C4H3BF2LiNO4 (Pnma): calculated and measured properties

Volume
- calculated, r2SCAN+rVV10: 10.92 Å³/atom
- lab: 11.53 Å³/atom (110 K, diffraction)